Q: What does AM05 give for CaFCl in F-43m (cell parameters taken from PbFCl)?
A: The mean electronic relative permittivity is 2.629, the long-wavelength refractive index (mean over directions) is 1.621 and the birefringence (extraordinary less ordinary index) is 0.000.
Experimentally, unstrained CaFCl (P4/nmm) has a refractive index of 1.668 (at 589 nm, in the basal plane).

Task: estimate the RPBE result for NaGe2N3 in Cmc2_1.
Answer: mean electronic relative permittivity 5.055 and long-wavelength refractive index (mean over directions) 2.248